## hexagonal CaYPt4In2 in P-6m2, No. 187
HSE12s results
volume per atom: 20.3 Å3/atom

## NaAgO2 in C2/c
r2SCAN+D3(BJ) results
CBM effective mass: 1.41 mₑ

## monoclinic PbSiO4 in P2/c, No. 13
BEEF-vdW results
enthalpy of formation: -1.67 eV per atom

## triclinic CuAgGa2S2Se2 in P1, No. 1
LDA results
CBM effective mass: 0.07 mₑ

## HfScB4 in P6/mmm, 1 + 1 superlattice
PBEsol results
volume per atom: 9.8 Å3/atom

## Sr6ZrO8 in Fm-3m, at 6 GPa
PBEsol results
lowest optical-branch frequency at the BZ center (negative for an imaginary mode): 72.35 cm-1
direction-averaged lattice contribution to the thermal conductivity at 300 K: 7.239 W/mK
directionally averaged lattice thermal conductivity at 300 K without isotope scattering: 7.265 W/mK

## MgTiF6 in Fm-3m
LDA results
enthalpy of formation: -3.88 eV per atom

## Ti6LiAs2 in P-62m
HSE06 results
enthalpy of formation: -0.47 eV per atom

## orthorhombic Rh2Ni2MgIn3 in Fmmm, No. 69
HSE06 results
near-Fermi-level density of states (DOS, window half-width ≈ 0.4 eV): 0.364 states/eV per atom
max. Γ phonon freq. (computed cell): 287.4 cm-1
excess enthalpy over a mechanical mixture of P4/mmm RhNiMg2 and P4/mmm RhNiIn2: -48.97 meV atom⁻¹

## tetragonal KRb2CuO2 in I4/mmm, No. 139
SOGGA results
c33: 97.76 GPa
c44: 4.73 GPa
Poisson's ratio νH in the Hill approximation: 0.339
longitudinal acoustic velocity (polycrystalline average): 3.578 km/s
shear sound speed (polycrystalline): 1.766 km/s
Debye temperature derived from elastic moduli: 207.0 K

## tetragonal BaSrCuO2Se in I4/mmm, No. 139
PBEsol results
near-Fermi-level density of states (DOS, window half-width ≈ 0.4 eV): 0.345 states/eV per atom

## Cu2ScGaS4 in I-4
PBEsol results
lowest optical-branch frequency at the BZ center (negative for an imaginary mode): 71.77 cm-1
average electronic part of the relative permittivity: 8.766
n∞ (orientational average): 2.961

## rhombohedral Cu5Ge in R32, No. 155
SevenNet-0 (machine-learned potential) results
c44: 24.47 GPa
Poisson's ratio νH in the Hill approximation: 0.406
longitudinal acoustic velocity (polycrystalline average): 4.287 km/s
shear sound speed (polycrystalline): 1.709 km/s
Debye temperature derived from elastic moduli: 248.9 K

## scheelite-type CaMoO4 in I41/a
PET-OMat-S (machine-learned potential) results
volume per atom: 13.4 Å3/atom
lab value: volume = 12.99 Å³/atom (298 K, diffraction)

## monoclinic NiSbAs in P2_1/c, No. 14
HSE06 results
computed energy gap: 0.00 eV

## tetragonal XeF2 in I4/mmm, No. 139, at p = 2 GPa
r2SCAN+D3(BJ) results
remark: without LO-TO splitting
highest phonon wavenumber at q = 0 (without LO–TO splitting): 495 cm-1